MoLi₂F₆ (P312, trigonal), under biaxial strain of -1% in the (0001) plane; PET-OMat-S (machine-learned potential); strain-induced change in total energy: 0.667 meV atom⁻¹; average in-plane stress (tensile positive): -0.910 GPa
GaSe₂ (P1, triclinic), under uniaxial strain of +2.4% in the [100] direction, other dimensions fixed; r²SCAN; calculated VBM–CBM gap: 1.00 eV
Ti₃SrBa₂O₉ (Cm, monoclinic); optB88-vdW; calculated VBM–CBM gap: 2.11 eV
Sc₃C (R3̄c, rhombohedral); mBEEF (remark: doubtful: it includes the strain energy of another functional's geometry); formation energy: -0.32 eV per atom
Sr2CoNbO6 (Fm-3m); PBEsol; formation energy: -2.60 eV per atom
Na2TlNbO4 (I-42m), +2% biaxial strain in the (110) plane; r²SCAN; electron band mass: 0.66 mₑ
ZnCdSSe (R3m, rhombohedral), [11̄00], [0001] shear strain component = +1.12%; HSE06; calculated direct band gap: 1.798 eV; vs measured: Cd0.5Zn0.5S0.5Se0.5 (wurtzite, P63mc): band gap 2.43 eV (film, 300 K, optical transmission)
ordered Ba₀.₂₅Ca₀.₇₅Se (Cmmm, orthorhombic); HSE06; formation energy: -2.19 eV per atom
Sn₂In₇ (P3̄1m, trigonal); r2SCAN-L (remark: doubtful: it includes the strain energy of another functional's geometry); formation energy: 0.06 eV per atom
Ta₂Mg₄O₉ (P3̄, trigonal); PBEsol; formation energy: -2.74 eV per atom
RbLiPb2S3 (Cm); r²SCAN (remark: doubtful: it relaxed to a cell whose proportions differ from the given one's by over 8%); electron band mass: 0.73 mₑ
Ga2Al4N3P3 (Cm); r²SCAN; mean atomic volume: 15.0 A^3/atom